First-principles data

monoclinic PdCrO2 (space group C2/m, #12), under uniaxial strain of +1.5% in the [010] direction; HSE03; largest spin moment on one atom: 2.343 μB [measured: PdCrO2 (R-3m): ordered moment = 2.2 μB (for Cr, at 2 K, by neutron diffraction, on a single crystal)]
trigonal Sc2MnGeTe5 (space group P3m1, #156); r²SCAN; largest spin moment on one atom: 4.254 μB
monoclinic Cu2NiV3O8 (space group C2/m, #12); r²SCAN; largest spin moment on one atom: 1.610 μB
4H-BaSrMn2O6, under biaxial strain of +3% in the (0001) plane; HSEsol (remark: not the ground state); largest spin moment on one atom: 2.964 μB
monoclinic Ti3VO8 (space group C2/m, #12); GGA-PBE; largest spin moment on one atom: 0.754 μB
cubic CsKMnF6 (space group F-43m, #216); PBEsol+U; largest spin moment on one atom: 2.521 μB
tetragonal BiFeO3 (space group P4mm, #99); HSE; largest spin moment on one atom: 4.086 μB [measured: BiFeO3 (R3c): ordered moment = 3.75 μB (for Fe)]
monoclinic V4In2O9 (space group C2/m, #12); PBE+U; largest spin moment on one atom: 1.120 μB
orthorhombic Na2MnAlF7 (space group Imma, #74); PBE+U; largest spin moment on one atom: 4.670 μB
tetragonal CoSbO4 (space group I-4m2, #119), under biaxial strain of -0.8% in the (100) plane; GGA-PBEsol (remark: doubtful); largest spin moment on one atom: 0.912 μB
orthorhombic HfVO4 (space group Cmmm, #65), under uniaxial strain of +1.6% in the [100] direction; PBE+U; largest spin moment on one atom: 1.033 μB
tetragonal Sr2TiMnO6 (space group P4/mmm, #123), under biaxial strain of -0.8% in the (001) plane; GGA-PBEsol (remark: not the ground state); largest spin moment on one atom: 2.558 μB; energy relative to the unstrained cell: 1.868 meV/atom; mean in-plane stress, positive in tension: -3.213 GPa
La2NiAlO6 (space group C2/m); optB88-vdW; largest spin moment on one atom: 0.751 μB
rhombohedral MgFe4As10 (space group R3m, #160); GGA-PBE; largest spin moment on one atom: 2.390 μB
monoclinic Ca2CrSbO6 (space group P2_1/m, #11); PBE+U; largest spin moment on one atom: 2.900 μB [measured: Ca2CrSbO6 (P21/c): ordered moment = 2.564 μB (for Cr, 2 K, neutron powder diffraction)]
monoclinic Sr2ScVO6 (space group P2_1/c, #14); PBE+U; largest spin moment on one atom: 0.000 μB
Na6Mn2O5 (space group P42/mnm); r²SCAN; largest spin moment on one atom: 3.730 μB
ScFeAl2O6 (space group P-3m1); rSCAN (remark: not the ground state); largest spin moment on one atom: 4.169 μB
FeTe, 2D form; DFT-LDA; largest spin moment on one atom: 1.923 μB
Li5MnCo4O10 (space group C2/m); PBE+U; largest spin moment on one atom: 3.800 μB
tetragonal AgCrTaO4 (space group P4_322, #95); PBE+U; largest spin moment on one atom: 3.710 μB
hexagonal CsMnI3 (space group P6_3/mmc, #194); revTPSS; largest spin moment on one atom: 4.334 μB [measured: ordered moment = 3.7 μB (powder, for Mn, neutron diffraction)]
Fe4SiO8 (space group P-1); r²SCAN; largest spin moment on one atom: 4.100 μB
rhombohedral Li2CoMn3O8 (space group R3m, #160); PBE+U; largest spin moment on one atom: 2.848 μB
orthorhombic BaCo2Ge2O7 (space group Cmcm, #63); r²SCAN; largest spin moment on one atom: 2.640 μB
orthorhombic Mn2Tl5Ge5 (space group Cmcm, #63); GGA-PBE; largest spin moment on one atom: 2.190 μB
orthorhombic FeNbO4 (space group Cmmm, #65); PW91 (remark: not the ground state); largest spin moment on one atom: 3.859 μB
orthorhombic MgCoO2 (space group Pmn2_1, #31); PBE+U (remark: not the ground state); largest spin moment on one atom: 2.720 μB
tetragonal NaLaRu2O6 (space group P4/mmm, #123); r²SCAN (remark: doubtful); largest spin moment on one atom: 1.400 μB
monoclinic Pb3FeTa2O9 (space group Cm, #8); r²SCAN; largest spin moment on one atom: 3.660 μB
rhombohedral Mn3SnN (space group R-3m, #166); HSE; largest spin moment on one atom: 3.308 μB [measured: Mn3SnN (T1 tetragonal (c/a > 1)): ordered moment = 3.5 μB (for Mn, Mn(III) site, approximate, preliminary data, neutron diffraction)]
orthorhombic Ni2SbAsO6 (space group Cmcm, #63); PBE+U; largest spin moment on one atom: 1.800 μB